First-principles data

Compound, Space group, Case, Method, Remark, Result, expt.
Ni7Pt, #187, -, r²SCAN, doubtful: it includes the strain energy of another functional's geometry, energy of formation 0.0 eV/atom, -
HgS, R3m, -, PET-OMat-S (machine-learned potential), -, volume 27 Å³/atom, HgS (F-43m): volume = 25.05 Å³/atom (diffraction)
AgCuGaInSe4, #82, +2% biaxial strain in the (100) plane, PET-OMat-S (machine-learned potential), -, volume 26 Å³/atom, -
HfVS3Se, Pm, -, PBEsol+DMFT, -, largest lasting moment of a d shell in the paramagnet 0.950 μB; largest instantaneous moment of a d shell 1.933 μB; mass enhancement of the quasiparticles 1.810, -